DFT results

When the V_Zn^0 defect (12-fold site) in SrZn13 in No. 226 (28-site supercell) is calculated with GGA-PBEsol, the DOS within ~0.4 eV of EF is 0.195 states/eV per atom.
We ran PBE+D3 on LiAg3Se2 in C2/m (remark: doubtful: it includes the strain energy of another functional's geometry) and found that its ΔHf is -0.31 eV per atom.
When CuGaSe2 (I-42d) is measured, a = 5.612 Å. When chalcopyrite CuGaSe2 is calculated with GGA-PBE, the lattice parameter a is 5.688 Å and the unit cell dimension c is 11.29 Å.
We ran HSE06@PBE on Mo2S3Te in No. 8 and found that its computed direct gap Eg,dir is 1.810 eV.